Simulation summary

| formula | symmetry | method | result | observed |
|---|---|---|---|---|
| monoclinic CsW(O2)F5 | No. 8 | r2SCAN+rVV10 | calculated energy band gap 3.1 eV | - |
| ZnGa4 | I4/mmm | a learned potential, harmonic, on a structure that the potential relaxed and DFT didn't | frequency of the softest zone-centre optic mode with a machine-learning interatomic potential (negative when imaginary) 6 1/cm; highest Γ-point phonon frequency without LO-TO splitting (machine-learning potential) 187 1/cm; minimum phonon frequency over cell-doubling q-points with a machine-learned interatomic potential (negative values denote imaginary frequencies) 3 1/cm; imaginary soft-mode frequency from an ML potential (most negative value, 0 if none) 0 1/cm; upper limit of the phonon spectrum predicted by an ML potential 194 1/cm; ⟨ωph⟩ (ML potential) 103 1/cm | - |
| orthorhombic silicon(IV) selenide | - | r2SCAN+rVV10 | heat of formation -0.5 eV/atom | formation enthalpy = -180 kJ/mol, or -0.61 eV/atom (298 K, thermochemical tables) |
| tetragonal Li3Au2Sn2 | No. 115 | DFT (r2SCAN) | heat of formation -0.5 eV/atom | - |